Relaxed structures from a DFT study of Al on Ta's site in SrBi2Ta2O9 (Cmc21)

They can include metastable forms and reference structures, such as a clean host or a free molecule. Learned potentials proposed many of the starting structures, and made any amorphous part.

A periodic cell (AlBi36O162Sr18Ta35, charge +1, atomic moments summing to 0.9 μB), relaxed in r2SCAN:
252
Lattice="12.5713 8.3291 0 12.5713 -8.3291 0 0 0 -16.6749" pbc="T T T"
Bi 7.59 -1.17 -16.287
Bi 17.585 -1.207 -16.283
Bi 20.112 1.572 -16.284
Bi 17.632 4.363 -16.302
Bi 7.674 4.555 -16.331
O 10.396 -2.685 -15.525
O 14.692 -2.73 -15.485
O 22.977 0.077 -15.518
O 14.723 2.832 -15.489
O 10.451 2.857 -15.533
O 10.814 -5.497 -15.387
O 14.265 0.031 -15.399
O 2.038 0.07 -15.415
O 10.902 0.052 -15.405
O 10.908 5.603 -15.393
O 14.277 5.588 -15.407
O 14.361 -5.575 -15.336
O 6.26 0.251 -15.322
O 6.318 -2.652 -15.105
O 18.846 -2.746 -15.076
O 18.867 0.082 -15.094
O 18.832 2.892 -15.111
O 4.568 2.128 -14.599
O 12.516 -7.145 -14.075
O 12.548 -1.663 -14.081
O 16.528 -1.036 -14.086
O 8.619 -0.904 -14.137
O 21.161 1.774 -14.1
O 12.582 3.911 -14.086
O 8.642 4.583 -14.134
O 16.522 4.595 -14.053
Al 14.387 -6.973 -14.007
Sr 12.575 -4.206 -14.005
Ta 10.489 -1.374 -14.013
Ta 14.671 -1.383 -14.01
Sr 12.582 1.401 -13.997
Ta 23.026 1.4 -13.999
Ta 10.493 4.181 -14.011
Ta 14.671 4.18 -14
Sr 12.583 6.976 -13.977
O 3.784 1.535 -13.685
Bi 7.532 -4.333 -13.513
Bi 4.973 -1.592 -13.502
Bi 20.144 -1.506 -13.47
Bi 17.598 1.218 -13.499
Bi 7.589 1.194 -13.439
Bi 17.511 -4.098 -13.258
O 10.46 2.693 -12.759
O 10.408 -2.851 -12.742
O 14.689 -2.836 -12.718
O 23.001 -0.09 -12.742
O 1.961 -0.028 -12.709
O 14.686 2.707 -12.719
O 10.823 -5.606 -12.603
O 14.278 -5.621 -12.642
O 10.886 -0.06 -12.622
O 14.253 -0.046 -12.627
O 10.874 5.495 -12.612
O 14.242 5.507 -12.625
O 6.27 -0.078 -12.354
O 6.281 2.766 -12.386
O 6.286 -2.856 -12.32
O 18.89 -0.048 -12.302
O 18.823 2.706 -12.318
O 18.845 -2.768 -12.246
O 3.937 -1.729 -11.406
O 8.623 1.023 -11.438
O 8.588 -4.519 -11.3
O 16.529 -4.443 -11.301
Ta 14.589 -4.255 -11.292
O 12.56 -3.929 -11.334
O 21.179 -1.767 -11.343
Ta 2.082 -1.323 -11.306
O 16.52 1.014 -11.325
O 12.548 1.644 -11.304
O 12.529 7.164 -11.256
Sr 12.572 -6.964 -11.237
Ta 10.436 -4.177 -11.228
Sr 12.573 -1.413 -11.208
Ta 10.505 1.386 -11.23
Ta 14.673 1.371 -11.229
Sr 12.583 4.18 -11.199
Ta 10.475 6.929 -11.218
Bi 7.528 -1.244 -10.728
Bi 17.599 -1.192 -10.68
Bi 5.045 1.574 -10.743
Bi 20.108 1.566 -10.726
Bi 17.595 4.327 -10.743
Bi 7.6 4.362 -10.651
O 10.467 -2.693 -9.964
O 23 0.088 -9.961
O 10.416 2.858 -9.969
O 14.622 -2.731 -9.94
O 2.105 0.049 -9.914
O 14.256 0.041 -9.855
O 14.674 2.831 -9.94
O 14.286 5.598 -9.857
O 10.87 -5.488 -9.838
O 14.262 -5.516 -9.844
O 10.845 0.061 -9.841
O 10.831 5.604 -9.828
O 6.284 -2.676 -9.559
O 6.275 0.103 -9.569
O 18.851 -2.672 -9.506
O 18.885 0.105 -9.514
O 6.323 2.869 -9.542
O 18.832 2.879 -9.547
O 8.61 -1.017 -8.559
O 16.515 -1.014 -8.557
O 3.948 1.773 -8.575
O 12.565 -7.186 -8.523
O 12.552 -1.617 -8.51
Ta 14.66 -1.408 -8.479
O 21.196 1.79 -8.538
O 12.547 3.923 -8.536
Ta 14.675 4.208 -8.476
O 8.615 4.537 -8.542
O 16.531 4.54 -8.529
Sr 12.586 6.948 -8.45
Ta 10.479 -6.928 -8.447
Ta 14.673 -6.933 -8.447
Sr 12.576 -4.154 -8.428
Ta 10.47 -1.381 -8.443
Sr 12.59 1.392 -8.415
Ta 10.486 4.17 -8.434
Bi 7.56 -4.355 -7.968
Bi 17.599 -4.334 -7.955
Bi 5.013 -1.58 -7.953
Bi 7.547 1.204 -7.968
Bi 20.114 -1.552 -7.915
Bi 17.58 1.213 -7.931
O 10.449 -2.866 -7.182
O 14.671 -2.844 -7.154
O 23.023 -0.083 -7.178
O 10.451 2.683 -7.183
O 14.662 2.726 -7.165
O 10.882 -5.61 -7.053
O 14.264 -5.601 -7.061
O 2.119 -0.051 -7.137
O 10.86 -0.061 -7.055
O 14.282 -0.048 -7.077
O 14.261 5.516 -7.068
O 10.873 5.492 -7.05
O 6.302 -2.878 -6.782
O 6.27 -0.097 -6.775
O 6.294 2.662 -6.765
O 18.847 2.682 -6.767
O 18.838 -2.88 -6.747
O 18.856 -0.098 -6.743
O 8.623 -4.571 -5.777
O 16.525 -4.552 -5.791
O 3.95 -1.785 -5.773
O 8.624 0.992 -5.759
O 16.535 1.023 -5.772
Ta 10.473 -4.182 -5.662
Ta 14.679 -4.18 -5.668
O 12.572 -3.934 -5.718
O 21.2 -1.785 -5.743
Sr 12.597 -1.397 -5.65
Ta 10.48 1.37 -5.666
Ta 14.672 1.369 -5.672
O 12.569 1.618 -5.745
Ta 10.482 6.928 -5.663
Ta 14.671 6.924 -5.665
O 12.573 7.189 -5.732
Sr 12.572 -6.949 -5.646
Sr 12.597 4.143 -5.647
Bi 7.571 -1.219 -5.225
Bi 17.572 -1.221 -5.17
Bi 5.063 1.559 -5.195
Bi 20.122 1.557 -5.175
Bi 7.541 4.33 -5.167
Bi 17.612 4.285 -5.237
O 10.438 -2.695 -4.404
O 14.706 -2.726 -4.375
O 2.124 0.046 -4.35
O 23.018 0.078 -4.396
O 14.674 2.836 -4.374
O 10.474 2.859 -4.405
O 10.862 -5.5 -4.268
O 14.3 -5.522 -4.27
O 14.295 0.035 -4.29
O 10.887 0.055 -4.279
O 10.895 5.604 -4.273
O 14.272 5.596 -4.281
O 6.317 -2.712 -4.037
O 18.856 -2.66 -3.999
O 6.301 0.075 -4.031
O 18.874 0.066 -3.964
O 6.308 2.847 -3.969
O 18.832 2.846 -3.996
O 12.551 -7.192 -2.961
O 12.576 -1.643 -2.991
O 8.645 -0.962 -2.994
O 16.529 -1.029 -2.966
O 21.183 1.762 -2.992
O 8.627 4.536 -2.992
O 16.537 4.545 -3.025
Ta 10.468 -6.933 -2.883
Ta 14.655 -6.932 -2.875
Ta 10.497 -1.373 -2.892
Ta 14.675 -1.414 -2.857
Sr 12.605 1.397 -2.884
O 12.597 3.932 -2.929
Ta 10.475 4.18 -2.894
Ta 14.671 4.19 -2.867
Sr 12.595 6.943 -2.858
Sr 12.581 -4.162 -2.848
O 3.952 1.714 -2.834
Bi 5.016 -1.683 -2.545
Bi 20.08 -1.529 -2.492
Bi 7.595 1.189 -2.47
Bi 7.539 -4.375 -2.404
Bi 17.577 1.19 -2.382
Bi 17.58 -4.384 -2.307
O 10.482 -2.86 -1.621
O 14.636 -2.847 -1.572
O 22.973 -0.096 -1.615
O 2.041 -0.04 -1.557
O 10.473 2.689 -1.635
O 14.729 2.707 -1.594
O 10.865 -5.617 -1.49
O 14.23 -5.6 -1.488
O 10.93 -0.063 -1.506
O 14.264 -0.044 -1.507
O 10.87 5.493 -1.495
O 14.33 5.527 -1.485
O 6.264 -2.902 -1.253
O 6.294 -0.163 -1.335
O 18.895 -2.889 -1.229
O 18.866 -0.119 -1.21
O 18.819 2.675 -1.194
O 6.231 2.544 -1.134
O 16.515 -4.557 -0.282
O 8.664 0.948 -0.281
O 8.606 -4.562 -0.23
O 3.983 -1.57 -0.174
O 16.526 0.949 -0.197
O 12.596 1.648 -0.176
O 12.528 7.185 -0.167
Sr 12.577 -6.934 -0.051
Ta 10.457 -4.179 -0.109
O 12.559 -3.968 -0.104
O 21.205 -1.887 -0.115
Sr 12.6 -1.438 -0.097
Bi 4.87 1.093 -0.147
Ta 10.498 1.372 -0.124
Ta 14.674 1.369 -0.108
Sr 12.603 4.164 -0.098
Ta 10.528 6.937 -0.106
Ta 14.677 -4.27 -0.026
Ta 2.119 -1.329 -0.025

A periodic cell (AlBi36O162Sr18Ta35, charge +2, atomic moments summing to 1.7 μB), relaxed in r2SCAN with forces of up to 0.16 eV/Å left:
252
Lattice="12.5713 8.3291 0 12.5713 -8.3291 0 0 0 -16.6749" pbc="T T T"
Bi 7.609 -1.15 -16.272
Bi 17.578 -1.187 -16.289
Bi 20.093 1.585 -16.298
Bi 17.633 4.373 -16.313
Bi 7.671 4.56 -16.322
O 10.39 -2.679 -15.529
O 14.687 -2.73 -15.481
O 22.931 0.081 -15.515
O 14.728 2.839 -15.484
O 10.442 2.859 -15.535
O 10.768 -5.494 -15.384
O 14.267 0.035 -15.401
O 2.001 0.085 -15.388
O 10.9 0.059 -15.409
O 6.282 0.3 -15.35
O 10.892 5.604 -15.396
O 14.284 5.597 -15.408
O 14.363 -5.587 -15.317
O 18.846 -2.725 -15.066
O 6.319 -2.637 -15.111
O 18.862 0.094 -15.093
O 18.817 2.912 -15.116
O 4.535 2.001 -14.456
O 8.612 -0.905 -14.159
O 12.45 -7.14 -14.08
O 12.535 -1.655 -14.085
O 16.532 -1.05 -14.072
O 21.11 1.781 -14.082
O 12.578 3.923 -14.09
O 8.634 4.593 -14.139
Al 14.254 -6.978 -13.998
Sr 12.551 -4.195 -14.009
Ta 10.492 -1.369 -14.016
Ta 14.67 -1.375 -14.012
Sr 12.579 1.41 -13.999
Ta 22.971 1.404 -13.997
Ta 10.482 4.183 -14.013
Ta 14.668 4.188 -13.999
O 16.518 4.616 -14.033
Sr 12.554 6.963 -13.978
O 3.827 1.264 -13.721
Bi 7.526 -4.326 -13.515
Bi 4.977 -1.597 -13.505
Bi 20.145 -1.468 -13.473
Bi 17.594 1.234 -13.49
Bi 7.627 1.204 -13.435
Bi 17.513 -4.005 -13.266
O 10.453 2.696 -12.761
O 14.298 -5.642 -12.657
O 10.407 -2.847 -12.745
O 14.672 -2.833 -12.724
O 22.957 -0.089 -12.741
O 1.896 -0.019 -12.713
O 14.683 2.717 -12.716
O 10.79 -5.605 -12.601
O 10.872 -0.054 -12.623
O 14.25 -0.038 -12.63
O 10.857 5.499 -12.611
O 14.226 5.515 -12.625
O 6.243 2.774 -12.501
O 6.284 -0.068 -12.369
O 6.283 -2.847 -12.319
O 18.897 -0.021 -12.297
O 18.81 2.725 -12.314
O 18.83 -2.726 -12.245
O 12.563 -3.945 -11.354
O 3.921 -1.691 -11.433
O 8.618 1.037 -11.421
O 8.573 -4.494 -11.291
O 16.529 -4.418 -11.336
Ta 14.583 -4.25 -11.298
O 21.163 -1.77 -11.33
Ta 2.063 -1.319 -11.309
O 16.519 1.028 -11.325
O 12.545 1.649 -11.308
O 12.505 7.169 -11.253
Sr 12.548 -6.955 -11.222
Ta 10.42 -4.171 -11.229
Sr 12.571 -1.413 -11.211
Ta 23.036 -1.393 -11.213
Ta 10.506 1.393 -11.226
Ta 14.669 1.378 -11.229
Sr 12.574 4.186 -11.2
Bi 7.522 -1.238 -10.737
Bi 17.592 -1.17 -10.665
Bi 5.048 1.583 -10.708
Bi 20.101 1.577 -10.722
Bi 17.593 4.328 -10.742
Bi 7.625 4.398 -10.632
O 10.479 -2.685 -9.968
O 22.988 0.099 -9.96
O 10.419 2.866 -9.97
O 14.267 -5.513 -9.853
O 14.618 -2.735 -9.945
O 14.255 0.042 -9.86
O 2.088 0.051 -9.916
O 14.665 2.835 -9.935
O 14.283 5.605 -9.863
O 10.859 -5.478 -9.837
O 10.847 0.068 -9.841
O 10.82 5.612 -9.825
O 6.274 -2.662 -9.564
O 6.269 0.112 -9.571
O 6.329 2.881 -9.566
O 18.855 -2.653 -9.502
O 18.886 0.12 -9.506
O 18.823 2.892 -9.547
O 8.61 -1.012 -8.559
O 16.514 -1.012 -8.559
O 3.95 1.764 -8.608
O 8.61 4.539 -8.561
O 12.563 -7.175 -8.526
O 12.555 -1.61 -8.511
Ta 14.656 -1.402 -8.48
O 21.187 1.801 -8.529
O 12.539 3.934 -8.536
Ta 14.673 4.215 -8.474
O 16.528 4.548 -8.524
Ta 10.469 -6.918 -8.443
Ta 14.664 -6.931 -8.449
Sr 12.575 -4.15 -8.427
Ta 10.471 -1.374 -8.444
Sr 12.594 1.397 -8.415
Ta 10.491 4.174 -8.43
Sr 12.579 6.955 -8.448
Bi 7.56 -4.346 -7.97
Bi 5.002 -1.576 -7.954
Bi 7.562 1.204 -7.971
Bi 17.6 -4.312 -7.946
Bi 20.11 -1.527 -7.906
Bi 17.57 1.226 -7.924
O 10.458 -2.861 -7.184
O 14.667 -2.837 -7.154
O 23.018 -0.076 -7.178
O 10.445 2.689 -7.184
O 14.659 2.738 -7.161
O 10.882 -5.603 -7.052
O 14.274 -5.596 -7.065
O 10.863 -0.056 -7.057
O 2.12 -0.04 -7.135
O 14.288 -0.041 -7.08
O 14.257 5.526 -7.07
O 10.861 5.498 -7.047
O 6.296 -2.871 -6.786
O 6.272 -0.09 -6.781
O 6.294 2.659 -6.782
O 18.842 2.695 -6.766
O 18.837 -2.87 -6.746
O 18.849 -0.087 -6.738
O 8.62 -4.557 -5.781
O 16.534 -4.535 -5.817
O 3.946 -1.775 -5.774
O 8.627 0.994 -5.766
O 16.536 1.037 -5.768
Ta 10.469 -4.175 -5.663
Ta 14.684 -4.172 -5.668
O 12.583 -3.941 -5.708
O 21.195 -1.774 -5.732
Sr 12.602 -1.396 -5.652
Ta 10.485 1.375 -5.666
Ta 14.67 1.375 -5.667
O 12.57 1.625 -5.75
Ta 10.479 6.936 -5.66
Ta 14.667 6.931 -5.663
O 12.57 7.199 -5.735
Sr 12.575 -6.936 -5.641
Sr 12.597 4.152 -5.646
Bi 17.608 4.279 -5.253
Bi 7.577 -1.226 -5.243
Bi 17.563 -1.212 -5.16
Bi 5.08 1.555 -5.223
Bi 20.118 1.561 -5.171
Bi 7.543 4.345 -5.165
O 10.443 -2.688 -4.407
O 14.721 -2.722 -4.373
O 23.017 0.084 -4.393
O 14.67 2.842 -4.368
O 10.48 2.865 -4.405
O 10.852 -5.493 -4.269
O 14.341 -5.52 -4.263
O 2.121 0.047 -4.339
O 14.298 0.039 -4.29
O 10.894 0.061 -4.28
O 10.896 5.611 -4.274
O 14.268 5.604 -4.28
O 6.315 -2.709 -4.052
O 6.318 0.083 -4.056
O 18.846 -2.66 -3.991
O 18.871 0.071 -3.96
O 6.297 2.856 -3.983
O 18.822 2.85 -3.999
O 12.548 -7.17 -2.962
O 12.584 -1.644 -2.995
O 8.651 -0.955 -3.001
O 16.529 -1.022 -2.96
O 21.173 1.768 -2.991
O 8.625 4.54 -3.001
O 16.534 4.558 -3.03
Ta 10.459 -6.923 -2.885
Ta 14.656 -6.929 -2.867
Ta 10.504 -1.368 -2.894
Sr 12.61 1.407 -2.886
O 12.602 3.948 -2.92
Ta 10.473 4.189 -2.895
Ta 14.664 4.201 -2.863
Sr 12.591 6.957 -2.856
Sr 12.582 -4.165 -2.849
Ta 14.673 -1.413 -2.85
O 3.964 1.663 -2.753
Bi 5.002 -1.698 -2.583
Bi 20.072 -1.518 -2.49
Bi 7.629 1.193 -2.517
Bi 7.531 -4.362 -2.408
Bi 17.565 1.199 -2.389
Bi 17.591 -4.368 -2.314
O 10.49 -2.85 -1.62
O 14.638 -2.845 -1.56
O 22.973 -0.083 -1.611
O 10.479 2.699 -1.638
O 14.735 2.719 -1.589
O 10.853 -5.605 -1.492
O 14.232 -5.59 -1.482
O 10.944 -0.056 -1.513
O 1.997 -0.027 -1.54
O 14.264 -0.037 -1.508
O 10.861 5.505 -1.498
O 14.34 5.545 -1.477
O 6.3 -0.15 -1.377
O 6.246 -2.892 -1.267
O 18.884 -2.878 -1.227
O 18.864 -0.101 -1.207
O 6.266 2.558 -1.181
O 18.8 2.693 -1.192
O 16.525 -4.566 -0.254
O 8.673 0.943 -0.31
Bi 4.924 1.086 -0.255
O 8.59 -4.54 -0.244
O 3.981 -1.49 -0.173
O 16.525 0.954 -0.197
O 12.6 1.66 -0.173
Sr 12.55 -6.922 -0.066
Ta 10.445 -4.172 -0.111
O 12.554 -3.982 -0.085
O 21.191 -1.882 -0.117
Sr 12.602 -1.443 -0.098
Ta 10.501 1.378 -0.13
Ta 14.672 1.378 -0.108
Sr 12.599 4.177 -0.097
Ta 10.515 6.946 -0.104
O 12.511 7.193 -0.145
Ta 14.682 -4.277 -0.015
Ta 2.113 -1.31 -0.017

A periodic cell (AlBi36O162Sr18Ta35, charge +4), relaxed in r2SCAN:
252
Lattice="12.5713 8.3291 0 12.5713 -8.3291 0 0 0 -16.6749" pbc="T T T"
Bi 4.94 1.634 -16.565
Bi 17.598 4.294 -16.36
Bi 7.467 -1.205 -16.319
Bi 17.532 -1.186 -16.304
Bi 20.047 1.508 -16.345
Bi 7.46 4.321 -16.309
O 10.479 -2.71 -15.496
O 14.733 -2.735 -15.492
O 22.967 0.047 -15.487
O 2.173 0.057 -15.454
O 10.507 2.842 -15.486
O 14.87 2.879 -15.487
O 14.369 -5.599 -15.387
O 10.768 -5.51 -15.406
O 10.91 0.035 -15.399
O 14.302 0.052 -15.397
O 10.871 5.58 -15.405
O 14.238 5.599 -15.437
O 6.358 -2.786 -15.079
O 18.756 -2.767 -15.053
O 18.877 0.037 -15.108
O 6.123 2.751 -15.119
O 18.809 2.826 -15.103
O 5.947 -0.162 -14.997
O 12.529 -7.089 -14.158
Al 14.338 -7.061 -14.188
O 12.617 -1.645 -14.072
O 8.617 -1.012 -14.126
O 16.538 -0.981 -14.128
O 12.671 3.917 -14.09
O 8.596 4.474 -14.087
O 16.527 4.921 -14.105
Sr 12.556 -4.171 -14.038
Ta 10.46 -1.37 -14.018
Ta 14.669 -1.38 -14.013
Sr 12.58 1.398 -14
Ta 23.009 1.396 -14.024
O 21.143 1.71 -14.011
Ta 10.43 4.191 -14.02
Ta 14.632 4.224 -14.016
Sr 12.531 6.965 -14.04
Bi 7.589 -4.489 -13.545
Bi 5.25 -1.71 -13.53
Bi 20.065 -1.547 -13.544
Bi 7.506 1.187 -13.486
Bi 17.564 1.165 -13.48
Bi 17.628 -4.29 -13.436
O 3.218 2.116 -13.254
O 1.81 0.044 -12.778
O 14.604 -5.643 -12.727
O 14.792 -2.853 -12.73
O 10.513 -2.837 -12.716
O 23.129 -0.059 -12.723
O 10.542 2.736 -12.731
O 14.805 2.758 -12.727
O 10.84 -5.593 -12.632
O 10.893 -0.041 -12.637
O 14.301 -0.044 -12.621
O 10.888 5.528 -12.639
O 14.228 5.541 -12.639
O 6.255 -0.178 -12.353
O 6.379 -2.949 -12.294
O 18.826 -2.867 -12.313
O 18.874 -0.117 -12.316
O 6.276 2.637 -12.334
O 18.834 2.661 -12.283
O 3.942 -1.49 -11.841
O 8.623 1.072 -11.452
O 12.727 -4.049 -11.439
O 8.637 -4.523 -11.281
O 16.595 -4.479 -11.301
O 21.175 -1.713 -11.341
Ta 2.062 -1.293 -11.348
O 16.546 1.002 -11.335
Ta 10.486 1.39 -11.253
O 12.611 1.645 -11.322
Sr 12.582 -6.917 -11.23
Ta 10.461 -4.19 -11.244
Sr 12.572 -1.391 -11.229
Ta 23.008 -1.391 -11.239
Ta 14.684 1.397 -11.238
Sr 12.593 4.182 -11.219
O 12.619 7.188 -11.222
Ta 14.725 -4.069 -11.15
Bi 17.596 -1.21 -10.688
Bi 20.132 1.507 -10.711
Bi 17.668 4.226 -10.689
Bi 7.57 4.332 -10.659
Bi 7.568 -1.258 -10.649
Bi 4.991 1.584 -10.647
O 10.6 -2.719 -9.964
O 2.243 0.103 -9.986
O 23.042 0.093 -9.968
O 10.474 2.849 -9.957
O 10.926 -5.487 -9.852
O 14.362 -5.486 -9.867
O 14.709 -2.653 -9.923
O 10.87 0.066 -9.866
O 14.713 2.853 -9.942
O 10.863 5.625 -9.864
O 14.475 5.651 -9.9
O 14.301 0.07 -9.836
O 6.281 -2.671 -9.551
O 18.854 -2.679 -9.515
O 6.278 0.101 -9.542
O 18.892 0.089 -9.524
O 6.323 2.88 -9.51
O 18.871 2.851 -9.541
O 12.632 -7.179 -8.574
O 8.648 -1.063 -8.591
O 12.592 4.003 -8.593
O 8.643 4.54 -8.573
Ta 10.5 -6.913 -8.457
O 12.599 -1.594 -8.515
Ta 10.521 -1.368 -8.452
O 16.54 -0.981 -8.509
O 3.989 1.785 -8.53
O 21.222 1.783 -8.545
Ta 10.51 4.189 -8.457
Ta 14.725 4.217 -8.473
O 16.591 4.47 -8.474
Sr 12.61 6.945 -8.455
Sr 12.589 -4.135 -8.411
Ta 14.678 -1.302 -8.393
Ta 2.115 1.4 -8.447
Sr 12.594 1.446 -8.439
Bi 7.595 -4.342 -7.894
Bi 17.609 -4.309 -7.926
Bi 5.027 -1.566 -7.9
Bi 20.126 -1.534 -7.931
Bi 7.547 1.238 -7.926
Bi 17.592 1.233 -7.916
O 10.485 -2.835 -7.175
O 14.689 -2.815 -7.154
O 2.138 -0.054 -7.17
O 23.087 -0.053 -7.179
O 10.533 2.728 -7.172
O 14.635 2.751 -7.159
O 10.913 -5.589 -7.073
O 14.291 -5.576 -7.076
O 10.885 -0.032 -7.072
O 10.887 5.521 -7.074
O 14.297 5.537 -7.086
O 14.269 -0.001 -7.045
O 6.312 2.69 -6.752
O 6.332 -2.857 -6.727
O 18.855 -2.849 -6.739
O 6.283 -0.094 -6.746
O 18.882 -0.08 -6.744
O 18.853 2.7 -6.743
O 8.643 -4.54 -5.803
O 16.538 -4.531 -5.753
O 3.969 -1.758 -5.769
O 21.211 -1.755 -5.776
O 8.634 1.043 -5.786
O 16.535 1.042 -5.803
Ta 10.501 -4.16 -5.662
Ta 14.685 -4.16 -5.664
O 12.577 -3.901 -5.722
Ta 2.109 -1.391 -5.664
Ta 10.484 1.39 -5.668
O 12.589 1.634 -5.677
Sr 12.602 4.172 -5.656
Ta 10.494 6.937 -5.673
O 12.594 7.19 -5.729
Sr 12.583 -6.943 -5.647
Sr 12.595 -1.366 -5.62
Ta 14.683 1.428 -5.636
Bi 7.538 -1.222 -5.158
Bi 17.611 -1.211 -5.181
Bi 20.114 1.55 -5.159
Bi 5.039 1.577 -5.173
Bi 17.613 4.335 -5.186
Bi 7.574 4.353 -5.171
O 10.436 -2.691 -4.375
O 14.708 -2.705 -4.367
O 2.127 0.085 -4.385
O 23.019 0.086 -4.391
O 10.445 2.865 -4.391
O 14.744 2.883 -4.367
O 10.869 -5.493 -4.285
O 14.276 -5.5 -4.291
O 10.849 0.062 -4.276
O 14.338 0.066 -4.271
O 10.884 5.609 -4.288
O 14.296 5.61 -4.286
O 6.297 -2.68 -3.971
O 18.857 -2.675 -3.981
O 6.301 0.127 -3.976
O 18.87 0.09 -3.974
O 6.31 2.89 -3.981
O 18.837 2.871 -3.981
O 12.551 -7.173 -2.951
O 12.58 -1.594 -2.979
O 21.182 1.81 -2.976
O 12.587 3.923 -2.964
O 8.633 4.57 -2.978
Ta 10.464 -6.918 -2.899
Ta 14.672 -6.911 -2.892
Sr 12.58 -4.137 -2.869
Ta 10.481 -1.353 -2.881
Ta 14.684 -1.379 -2.853
O 8.623 -0.981 -2.899
O 16.548 -1.023 -2.919
Sr 12.597 1.398 -2.865
O 3.953 1.802 -2.934
Ta 10.484 4.179 -2.893
Ta 14.671 4.218 -2.854
O 16.534 4.627 -2.908
Sr 12.578 6.967 -2.874
Bi 17.582 -4.269 -2.486
Bi 7.529 -4.343 -2.423
Bi 4.954 -1.61 -2.392
Bi 20.13 -1.572 -2.384
Bi 7.546 1.207 -2.434
Bi 17.57 1.182 -2.408
O 10.53 -2.823 -1.59
O 14.64 -2.838 -1.573
O 22.983 -0.056 -1.595
O 2.1 -0.043 -1.598
O 10.476 2.715 -1.591
O 14.72 2.73 -1.593
O 10.854 -5.572 -1.509
O 14.235 -5.587 -1.519
O 10.905 -0.021 -1.49
O 14.28 -0.027 -1.497
O 10.887 5.525 -1.515
O 14.235 5.541 -1.509
O 18.831 -2.869 -1.211
O 6.295 -2.827 -1.171
O 18.89 -0.056 -1.184
O 6.257 2.712 -1.249
O 18.801 2.716 -1.193
O 6.223 0.011 -1.143
O 16.513 -4.606 -0.303
O 3.931 -1.796 -0.264
O 8.584 -4.482 -0.224
O 21.181 -1.852 -0.193
O 16.538 0.951 -0.223
O 12.548 7.22 -0.151
Sr 12.53 -6.93 -0.146
Ta 10.423 -4.171 -0.123
Ta 14.646 -4.238 -0.065
O 12.593 -3.985 -0.088
Ta 2.098 -1.352 -0.077
Sr 12.596 -1.418 -0.096
O 8.625 0.996 -0.128
Ta 10.464 1.369 -0.1
Ta 14.68 1.398 -0.096
O 12.632 1.661 -0.124
Sr 12.566 4.171 -0.111
Ta 10.458 6.921 -0.124
